Simulation summary

CsBI4 in F-43m, cubic by r2SCAN+rVV10 -> mean atomic volume 51.9 Å³/atom
FeAl5B3As8O32(AsO4) in C2, monoclinic by r2SCAN+U -> mean atomic volume 12.6 Å³/atom
KMo2O5 in Pnma, orthorhombic by r²SCAN -> mean atomic volume 13.9 Å³/atom
Y3Cd2Ga4Ge2 in P-3m1, trigonal by r²SCAN -> mean atomic volume 21.9 Å³/atom
Rb32AcTi7O31F in P1, triclinic by r2SCANh -> mean atomic volume 21.9 Å³/atom
Ag4O2N2S in Pna2_1, orthorhombic by r2SCANh -> mean atomic volume 15.1 Å³/atom; vs experiment: volume = 14.97 Å³/atom (diffraction)
Be2MnN2 in P-3m1, trigonal by r²SCAN -> mean atomic volume 7.9 Å³/atom
Sc3Hf3C5 in C2/m, monoclinic by r²SCAN -> mean atomic volume 14.1 Å³/atom
Mg8Mo16O31N in Cm, monoclinic by r2SCAN+U -> mean atomic volume 12.1 Å³/atom
AgSbO3 in C2/m by SCAN -> mean atomic volume 14.2 Å³/atom; vs experiment: AgSbO3 (Fd-3m): volume = 13.44 Å³/atom (298 K, diffraction)
Na2PtCuSn2 in P3m1 by r²SCAN -> mean atomic volume 20.0 Å³/atom
LiCuCdGeS4 in I-4, tetragonal by HSE06+D3 -> mean atomic volume 19.7 Å³/atom